Computed values

Within DFT-LDA, thallium oxide (Tl4O3) (P21/m, No. 11) is found to have a harmonic mean of the directional hole effective masses of 0.616 m0.

Within GGA-PBEsol, the (110) surface of AgGaTe2 (I-42d) (8.9 Å film) is found to have an EA of 3.95 eV.

C3 Ge2 Si3 (P3m1, No. 156) was studied in GGA-PBE, where its ΔHf equals 0.22 eV atom⁻¹.

aluminum indium gallium oxide (AlInGa2O6) (R3, No. 146) was studied in SevenNet-0+D3(BJ) (machine-learned potential), where its elastic Debye temperature θD equals 555.1 K.

Lead at the gallium position (6-fold site) in gallium aluminum oxide (GaAlO3) (Cm, No. 8) (1-in-6 replacement) was studied in r²SCAN, where its theoretical widest DOS gap near the Fermi level EF equals 1.960 eV and its theoretical electronic gap between occupied and empty levels equals 0.107 eV. In experiments on GaAlO3 (alloy, R-3c), the band gap is 6.45 eV (film, XPS energy-loss onset).

tin silicide (SnSi7) (Cmm2, No. 35) was studied in GGA-PBEsol, where its lattice constant a equals 3.927 angstrom, its unit cell dimension b equals 9.507 angstrom, its cell parameter along the c axis equals 9.779 angstrom, its D_calc equals 2.868 g/cm^3, its nearest-neighbor distance averaged over all atoms equals 2.383 angstrom and its d_min (non-H atoms only) equals 2.348 angstrom.

A (0001)-oriented surface of SnO2 (stannic oxide) (P3221, No. 154) (t_film = 10.6 Å) was studied in r2SCAN+rVV10 (remark: doubtful: it includes the strain energy of another functional's geometry), where its γ_surf equals 0.56 J/m^2.

Within PET-OMat-S (machine-learned potential), mercury at the gallium position (site 3 of 5) in As4 Ga5 P1 (Cm, No. 8) (1-in-15 replacement) is found to have a ΔE_sub of 1.35 eV.

Within GGA-PBE, a (010)-oriented surface of Li1 Sb1 Se2 (P21/m, No. 11) (t_film = 11.5 Å) is found to have an EA of 4.44 eV.

As2 Ga2 In1 P1 (Cm, No. 8) was studied in r²SCAN, where its lattice constant a equals 7.047 angstrom, its unit cell dimension b equals 12.14 angstrom, its cell parameter along the c axis equals 4.058 angstrom, its D_calc equals 5.088 g/cm^3, its nearest-neighbor distance averaged over all atoms equals 2.424 angstrom and its average bond length from As to its 4 closest atoms equals 2.507 angstrom.

A sheet of As (Cmce) (3 layers) was studied in PBE+D3(BJ), where its mean density of states in a window of roughly ±0.2 eV centred on EF equals 0.070 states/eV per atom.

A (010)-oriented surface of Au2S3 (auric sulfide) (Fdd2, No. 43) (t_film = 7.1 Å) was studied in MACE-MPA-0 (machine-learned potential), where its γ_surf equals 0.38 J/m^2.

C1 Hf3 N3 Ti1 (P4mm, No. 99) was studied in rSCAN, where its mean density of states in a window of roughly ±0.4 eV centred on EF equals 0.299 states/eV per atom.

Within r2SCAN+D3(BJ), InGaPAs (R3m) is found to have an average volume per atom of 23.9 Å3/atom.

S1 Se1 Sn2 (Pmn21, No. 31) was studied in HSE, where its theoretical widest DOS gap near the Fermi level EF equals 1.205 eV and its theoretical electronic gap between occupied and empty levels equals 1.205 eV.

Within SevenNet-0 (machine-learned potential), palladium nickel silicide (PdNiSi2) (Pmn21, No. 31) (remark: doubtful: it relaxed to a cell whose proportions differ from the given one's by over 8%; without LO-TO splitting) is found to have an ω_max(Γ) of 372 cm^-1.